Computed values

VAg6In (P4/mmm) by DFT (PBEsol) (remark: not the ground state) → density of states within about 0.2 eV of the Fermi level 0.547 states/eV per atom, spin polarisation near the Fermi level 24.15 %, shear modulus (Hill average) 31.46 GPa, Young's modulus (Hill average) 86.25 GPa, elastic constant C11 133.8 GPa, elastic constant C12 96.37 GPa
Cu3PS4 (P-43m) by DFT (r2SCAN) → shear modulus (Hill average) 33.50 GPa, Young's modulus (Hill average) 89.20 GPa, elastic constant C11 116.7 GPa, elastic constant C12 73.82 GPa, elastic constant C44 45.22 GPa, Poisson's ratio (Hill average) 0.331
Ta2Nb7 (C2/m), 6 GPa by hybrid DFT (HSE06) → volume 17 Å³ per atom
Y6WO12 (R-3), uniaxial strain ∥ [0001]: +2% by HSE12s (remark: doubtful: the step to a band edge, which was taken from another method's bands, may not hold here) → theoretical band gap 4.8 eV
CoPt2Ni9 (P-3m1) by SOGGA11 → net magnetic moment 0.7 μB per atom
Ag3BiO4 (Amm2) by MACE-MPA-0 (machine-learned potential) → formation energy -0.4 eV per atom
YNiIn5 (P4/mmm) by rSCAN → theoretical band gap 0.0 eV
SrLuCuS2Se (Cmcm) by hybrid DFT (HSE06) → theoretical band gap 2.1 eV
Pt5Au (P-62m) by EAM (force field) → elastic constant C44 35.11 GPa, Poisson's ratio (Hill average) 0.406, longitudinal speed of sound in a polycrystal 3.936 km/s, transverse speed of sound in a polycrystal 1.564 km/s, elastic Debye temperature 211.7 K
Co2BiSbO6 (R-3), FM by DFT (r2SCAN) → lattice constant a 5.280 Å, lattice constant c 16.28 Å, density 6.900 g/cm³, mean distance to the nearest neighbour 2.045 Å
W2Ru (P-3m1), on the lattice of V2Ru by r2SCAN+rVV10 → theoretical band gap 0.0 eV
Mg2ZnHgSe4 (Cm) by hybrid DFT (HSE06) → shortest distance from Se to its first shell of neighbours 2.471 Å, longest distance from Se to its first shell of neighbours 2.671 Å
Cd2Pb (Fm-3m) by vdW-DF-cx → lowest optical phonon at the zone centre (negative if imaginary) 91.13 cm⁻¹
LuCuO3 (Pm-3m) by DFT (r2SCAN) → bulk modulus 212 GPa
chalcopyrite ZnSnP2 (I-42d) by PBEsol+D3(BJ) → theoretical smallest direct gap 0.947 eV [observed: band gap 1.67 eV (295 K, band-to-band photoluminescence)]
CoPt7 (Fm-3m), opposite spins on successive (111) layers by DFT (r2SCAN) → density of states within about 0.4 eV of the Fermi level 1.026 states/eV per atom, largest spin moment on one atom 2.380 μB
Fe7Sn (I4/mmm) by PBEsol+DMFT → largest lasting moment of a d shell in the paramagnet 2.341 μB, largest instantaneous moment of a d shell 2.605 μB
ordered Hg0.75Mg0.25S (Amm2) by BEEF-vdW → volume 27 Å³ per atom
W2Si3C5 (Imm2) by TPSS → theoretical band gap 0.0 eV
Ti6MgS2 (P-62m) by MS2 → density of states within about 0.2 eV of the Fermi level 0.468 states/eV per atom
Li4CdP2 (R-3m) by HSE06@PBE → theoretical band gap 1.2 eV
MgCd3Hf4N8 (C2), on the lattice of MgZn3Hf4N8 by hybrid DFT (HSE06) → mean distance to the nearest neighbour 2.032 Å, mean distance from the Cd site to its 4 nearest neighbours 2.179 Å
UCoP2 (P4/nmm), uniaxial strain ∥ [001]: +1% by LDA+SOC → net magnetic moment 0.2 μB per atom
MgTiO3 (P4mm) by rev-vdW-DF2 → volume 12 Å³ per atom [observed: MgTiO3 (R-3): volume 10.26 Å³/atom (diffraction)]
inverse perovskite Sr3GeO (Pnma), -0.75% biaxial strain parallel to (001) by hybrid DFT (HSE06) → theoretical band gap 0.8 eV
PbGe4Se3Te2 (I4mm) by DFT (r2SCAN) → theoretical band gap 0.2 eV
VTa3C3Si (R3m), on the lattice of ZrTa3C3Si by DFT (PBEsol) → density of states within about 0.2 eV of the Fermi level 0.563 states/eV per atom
ordered Mg0.25Zn0.75S0.5Te0.25Se0.25 (Pm) by DFT (PBEsol) → formation energy -0.8 eV per atom
In6AlAs6P (R3m) by DFT (r2SCAN) → formation energy -0.4 eV per atom
BaMoPO6 (P312) by PET-OMat-S (machine-learned potential) → shear modulus (Hill average) 49.17 GPa, Young's modulus (Hill average) 127.8 GPa, elastic constant C11 238.0 GPa, elastic constant C12 135.9 GPa, elastic constant C13 24.07 GPa, elastic constant C33 165.7 GPa
Mo7Pt (P4/mmm) by EAM (force field) → volume 16 Å³ per atom
CoRh2Se4 (C2/m), +5.4% shear strain between [001] and [010] by hybrid DFT (HSE06) → net magnetic moment 0.2 μB per atom